DFT results

[DFT (r2SCAN)] Al4P3N [R3m, no. 160]: wavenumber of the lowest-lying optical phonon at the Brillouin zone centre (negative if imaginary) = 89.02 cm-1
[hybrid DFT (HSE06)] Zn2Hg4SeTe5 [Cm, no. 8]: directional harmonic mean hole mass ⟨1/m_h*⟩⁻¹ = 0.091 m_e
[EAM (force field)] intermetallic Ti2CuAl [P4/mmm, no. 123] (remark: doubtful: it relaxed to a cell whose proportions differ from the given one's by over 8%): stiffness matrix element C44 = 58.33 GPa, Poisson's ratio (Hill) = 0.340, polycrystalline longitudinal elastic wave velocity v_l = 5.616 km/s, speed of sound (shear waves, polycrystal) = 2.765 km/s, Debye temperature from elastic constants = 366.3 K
[AFQMC] hexagonal CdSe: atomization energy per atom = 2.611 eV per atom; vs experimental value: cohesive energy 484 kJ/mol (heats of formation)
[DFT (r2SCAN)] intermetallic Sc3TiRh2 [P4mm, no. 99]: formation energy per atom = -0.6 eV per atom
[vdW-DF3-opt1] intermetallic BaMg4Ga2Al [P4/mmm, no. 123]: computed E_g = 0.0 eV
[DD-r2SCANH] magnesium oxide MgO, biaxially strained by +2.4% in the (110) plane: computed smallest valence-to-conduction band gap at the same k-point = 7.906 eV; vs experimental value: unstrained MgO (magnesia, Fm-3m): band gap 7.8 eV
[DFT (r2SCAN)] magnesium cadmium mercury sulfide MgCd2HgS4 [Pm, no. 6], [001] axis strained uniaxially by +1.2%: a-axis length = 6.705 Å, b-axis lattice constant = 4.118 Å, c-axis length = 7.222 Å, mass density = 4.813 g/cc, nearest-neighbor distance averaged over all atoms = 2.502 Å, distance from magnesium to the closest atom in its first coordination shell = 2.453 Å
[DFT (PBEsol)] magnesium cadmium oxide MgCdO2 [Pmmn, no. 59], fixed MgZnO2 cell: computed smallest valence-to-conduction band gap at the same k-point = 2.525 eV
[hybrid DFT (HSE06)] tin hafnium oxide Sn3HfO8 [P-4m2, no. 115], pressure: 2.5 GPa: mean atomic volume = 14 Å³/atom
[DFT (r2SCAN)] rock-salt PbTe [Fm-3m], +1.2% uniaxial strain along [111]: mean atomic volume = 35 Å³/atom; vs experimental value: unstrained PbTe (Fm-3m): volume 33.60 Å³/atom (diffraction)
[r2SCAN50] Pb6S5Se [C2/m, no. 12]: computed E_g = 2.6 eV
[B1WC] sodium lutetium oxide NaLuO2 [P6_3/mmc, no. 194], uniaxially strained by +2% along [1-100], zero transverse strain: computed E_g = 4.8 eV
[PET-MAD-S 1.6 (machine-learned potential)] Cs5F4I [C2/m, no. 12] (remark: without LO-TO splitting): ω_max(Γ) = 203 cm-1
[MACE-MPA-0 (machine-learned potential)] HfZrAg [P4/nmm]: stiffness matrix element C44 = 69.12 GPa, Poisson's ratio (Hill) = 0.361, polycrystalline longitudinal elastic wave velocity v_l = 3.795 km/s, speed of sound (shear waves, polycrystal) = 1.769 km/s, Debye temperature from elastic constants = 215.2 K
[PET-OMAD-S (machine-learned potential)] potassium magnesium zinc arsenide K2MgZnAs2 [P-4m2, no. 115]: isotropic shear modulus μ (Hill approximation) = 18.79 GPa, E_VRH = 46.32 GPa, stiffness matrix element C11 = 68.41 GPa, stiffness matrix element C12 = 12.44 GPa, stiffness matrix element C13 = 16.40 GPa, stiffness matrix element C33 = 39.06 GPa